| formula | space group | functional | formation energy from the elements [eV atom⁻¹] | experiment |
|---|---|---|---|---|
| CsFeGe2O6 | P1 | r2SCAN+U | -1.9 | - |
| BaCu2As2 (barium copper arsenide) | I4/mmm | PBEsol | -0.5 | - |
| Zr4AsP3 | P-3m1 | r2SCAN | -1.5 | - |
| ZrCuB (zirconium copper boride) | Cmcm | r2SCAN | -0.6 | - |
| Co-Ni compound Co3Ni | I4/mmm | r2SCAN | 0.0 | - |
| Cs2TlGaTe4 (cesium thallium gallium telluride) | I-42m | r2SCAN | -0.8 | - |
| Zr3Cu4Si6 (zirconium copper silicide) | I4/mmm | PBE | -0.5 | - |
| Li2Se | P63mc | r2SCAN+D4 | -1.3 | Li2Se (Fm-3m): formation enthalpy = -442.3 kJ/mol (calorimetry) |
| RbFe2Se3 (rubidium iron selenide) | Cmcm | r2SCAN | -0.8 | - |
| BeH(BH4) | I212121 | PBE | -0.1 | - |
| CdFe2Se4 (cadmium iron selenide) | I-4 | r2SCAN+rVV10 | -0.4 | - |
| TiCoB (titanium cobalt boride) | P-62m | PBEsol | -0.8 | - |